According to DFT (PBEsol), In2Ga2As3Sb (space group Cm) (-4.5% biaxial strain in the (001) plane) has a lattice constant a of 13.36 Å, a unit-cell parameter b of 4.031 Å, a c-axis length of 7.639 Å, a mass density of 5.835 g/cm3, an avg. NN distance r_NN of 2.487 Å and a smallest first-neighbour distance of indium of 2.583 Å.
At the DFT-LDA level, CoPdTe₄ (space group No. 10) shows an average volume per atom of 22.3 Å^3/atom.
According to DFT (PBE), BiO₂Se₂V (space group No. 65) has a mass density of 6.560 g/cm3, an avg. NN distance r_NN of 2.214 Å, a lattice constant a of 7.197 Å, a unit-cell parameter b of 10.78 Å, a c-axis length of 2.935 Å and a mean distance d_avg of the 4 nearest atoms from the V site of 1.918 Å.
According to hybrid DFT (HSE06), dichromium tritelluride (space group No. 148) (uniaxial [0001] strain of +3.6%) has a calculated bandgap of 0.00 eV.
At the DFT (PBE) level, B₂NP (space group No. 160) shows an average volume per atom of 8.9 Å^3/atom.
According to DFT (PBE), O₆Sc₂TiY (space group No. 155) has an average volume per atom of 12.5 Å^3/atom.
Measurements on Sb2Te3 (R-3m) find a volume of 31.24 Å³/atom (diffraction). At the PBE+D3(BJ) level, antimony tritelluride (space group No. 62) shows an average volume per atom of 31.6 Å^3/atom.
At the DFT (PBEsol) level, hcp Ru (space group P63/mmc) shows a lowest zone-center optical phonon frequency (negative if imaginary) of 202.6 cm-1.
At the LDA (VWN) level, vacancy-ordered double perovskite cesium hexaiodotellurate (applied [110]–[001] shear of +2.4%) shows a calculated lowest direct bandgap of 1.417 eV.
At the DFT (PBEsol) level, TiTaAlC (space group P63mc) shows a calculated bandgap of 0.00 eV.
At the PET-OMat-S (machine-learned potential) level, AlCaO₆SrTa (space group No. 216) shows a polycrystalline shear modulus in the Voigt-Reuss-Hill approximation of 99.72 GPa, an aggregate Young's modulus Y (VRH) of 250.8 GPa, a single-crystal elastic constant C11 of 300.1 GPa, a single-crystal elastic constant C12 of 108.6 GPa, a single-crystal elastic constant C44 of 102.4 GPa and a Poisson's ratio from the Hill-averaged bulk and shear moduli of 0.258.
At the DFT (PBEsol) level, CrN₄Nb₂W (space group No. 38) shows a net magnetic moment μ of 0.18 Bohr magnetons per atom.
According to Stillinger-Weber (force field), Cd₂SSe (space group No. 160) (R3m ordering, 50% unlike pairs) has a total energy with respect to the R3m configuration with 25% unlike-atom pairs of 0.002 meV per atom.
According to r2SCAN+rVV10, VTeF2 (space group P4/mmm) (remark: not the ground state) has a DOS within ~0.2 eV of E_F of 0.604 states/eV per atom, a ⟨v_F⟩ of 3.523 10⁵ m/s, a spin polarisation of the electronic states near the Fermi level of 54.33 % and a largest local spin magnetic moment μ_spin of 1.995 μ_B.
According to DFT (r2SCAN), Al5PAs2Sb2 (space group Cm) (-1.2% uniaxial strain along [001]) has a direction-averaged hole mass m_h (harmonic mean) of 0.345 m_0.
According to DFT (r2SCAN), a sheet of Ga4TeSeS2 (remark: doubtful) has a valence band maximum below the vacuum level of 5.80 eV.
At the DFT (PBEsol) level, Ag₂Al₅Cu₂Rh (space group No. 8) shows a DOS within ~0.2 eV of E_F of 0.257 states/eV per atom.
As measured, HfC (Fm-3m) has a shear modulus of 193 GPa (B1 NaCl), a Young's modulus of 424.4 GPa (298 K, density 11.94 g/cm3), a C11 of 500 GPa, a C12 of 114 GPa (B1 NaCl, 298 K) and a C44 of 180 GPa. At the AM05 level, rock-salt hafnium monocarbide (space group No. 225) shows a DOS within ~0.2 eV of E_F of 0.144 states/eV per atom, a polycrystalline shear modulus in the Voigt-Reuss-Hill approximation of 194.5 GPa, an aggregate Young's modulus Y (VRH) of 465.3 GPa, a single-crystal elastic constant C11 of 553.5 GPa, a single-crystal elastic constant C12 of 106.3 GPa and a single-crystal elastic constant C44 of 177.2 GPa.
According to DFT (PBE), AgCuS2 (space group P21/c) (+2.4% biaxial strain in the (001) plane) has a DOS within ~0.2 eV of E_F of 0.398 states/eV per atom, a strain energy of 4.817 meV per atom and a mean in-plane stress σ_∥ (positive = tensile) of 1.636 GPa.
At the DFT (PBE) level, indium metal (space group No. 166) (remark: doubtful) shows a DOS within ~0.4 eV of E_F of 0.468 states/eV per atom and a ρ × λ parallel to the c axis of 7.270 10⁻¹⁶ Ω m².
At the DFT (PBEsol) level, MgZnTe2 (space group P3m1) (+4.5% biaxial strain in the (11-20) plane) shows an average volume per atom of 32.3 Å^3/atom.
According to PBE+D3(BJ), MgO₂Sn (space group No. 8) has a direction-averaged hole mass m_h (harmonic mean) of 0.981 m_0.
At the HSEsol level, CaMn₂O₅Sr (space group No. 47) shows a largest local spin magnetic moment μ_spin of 3.363 μ_B.
Experimentally, BaTiO3 (P4mm) at ambient pressure has a volume of 12.86 Å³/atom (diffraction). According to PBEsol+U, tetragonal BaTiO3 (space group P4mm) (at 2 GPa) (remark: doubtful) has an average volume per atom of 12.7 Å^3/atom.